In the lab, Al2Si2O7 (metakaolinite) shows a formation enthalpy of -792.7 kcal/mol (298 K). We ran r2SCAN+D3(BJ) on Al2Si2O7 (C2/m) and found that its formation energy is -3.11 eV/atom.
We ran DFT (PBEsol) on SrCaNI (R-3m) and found that its formation energy is -1.28 eV/atom.
When Ag2IrRuLa4 (Pm) is calculated with DFT (PBEsol), the formation energy is -0.38 eV/atom.
We ran SCAN on Sn2PbMgTe4 (P2/m) and found that its formation energy is -0.41 eV/atom.
When Al3CuP2Te2 (P-4m2) is calculated with BLYP (remark: doubtful: it includes the strain energy of another functional's geometry), the formation energy is -0.61 eV/atom.
We ran r2SCAN meta-GGA on Sr3BN3 (P4/mmm) and found that its formation energy is -1.11 eV/atom.
When MoNbTiSi6 (P2) is calculated with MACE-MPA-0 (machine-learned potential), the formation energy is -0.54 eV/atom.
We ran RPA@r2SCAN on Ga2AlZr (P4/mmm) and found that its formation energy is -0.49 eV/atom.
We ran HSE06 hybrid DFT on ZnCu2Sr2O2Se2 (I4/mmm) and found that its formation energy is -1.56 eV/atom.
We ran r2SCAN+rVV10 on Ir3Ti5 (P4/mmm) and found that its formation energy is -0.81 eV/atom.
In experiments on GaIr (Pm-3m), the formation enthalpy is -86.6 kJ/mol, or -0.4488 eV/atom (298 K, direct synthesis calorimetry). We ran DFT-LDA on GaIr (P63/mmc) and found that its formation energy is -0.13 eV/atom.
We ran vdW-DF on CdMgC2N4 (R-3m) (1/1 superlattice) and found that its formation energy is -0.48 eV/atom.
We ran HSE06 hybrid DFT on Nb2Ti2CN (Pm) (remark: doubtful: it includes the strain energy of another functional's geometry) and found that its formation energy is -0.98 eV/atom.
When InSrCsI6 (P312) is calculated with PBEsol+D3(BJ) (remark: doubtful: it includes the strain energy of another functional's geometry), the formation energy is -1.43 eV/atom.
When SnAuSb2 (Cmmm) is calculated with PET-MAD-S 1.6 (machine-learned potential), the formation energy is 0.03 eV/atom.
When YTiCu2 (P4/mmm) is calculated with vdW-DF-cx, the formation energy is -0.10 eV/atom.